First-principles data

| compound | symmetry | system | functional | remark | volume [Å^3/atom] | experimental value |
|---|---|---|---|---|---|---|
| TiSiC2 | P-4m2 | uniaxially strained by +2.4% along [100] | SCAN+rVV10 | - | 12 | - |
| Ba2AuCuAs2 | Amm2 | - | DFT (PBEsol) | - | 26 | - |
| Ag2TlBiI4Br2 | P1 | - | MACE-MPA-0+D3(BJ) (machine-learned potential) | - | 37 | - |
| Mn2FeC6As6 | P-31m | - | DFT (PBEsol) | - | 19 | - |
| ordered Cd0.75Hg0.25S0.5Se0.5 | R3m | - | PET-OMat-S (machine-learned potential) | - | 28 | - |
| ordered Ba0.5Sr0.5TeO4 | R-3 | - | MACE-MPA-0+D3(BJ) (machine-learned potential) | - | 17 | - |
| BaO2 | Fm-3m | - | DFT-LDA | - | 18 | BaO2 (I4/mmm): volume 16.52 Å³/atom (diffraction) |
| ordered In0.375Ga0.375Al0.25As | R3m | - | r2SCAN meta-GGA | - | 25 | - |
| ZnC2N2S2 | C2/m | - | r2SCAN+rVV10 | - | 17 | - |
| bct Si | I4/mmm | under 6 GPa | SevenNet-0 (machine-learned potential) | - | 20 | Si (Fd-3m) at ambient pressure: volume 20.02 Å³/atom (diffraction) |
| ordered InTe0.5S0.5 | Pmn21 | uniaxially strained by +2% along [001] | DFT-LDA | doubtful: it relaxed to a cell whose proportions differ from the given one's by over 8% | 27 | - |
| PbF3 | Fm-3m | - | r2SCAN meta-GGA | - | 23 | - |
| ordered In0.5Ga0.5AlO3 | R-3 | uniaxially strained by +0.5% along [0001] | DFT (PBEsol) | - | 11 | - |
| W2NbC2Si | Amm2 | - | r2SCAN meta-GGA | - | 13 | - |
| Zr4CN | Cmmm | biaxially strained by +1% in the (010) plane | DFT (PBEsol) | - | 16 | - |
| fluorite-type PtSn2 | Fm-3m | - | r2SCAN meta-GGA | - | 23 | volume 22.19 Å³/atom (diffraction) |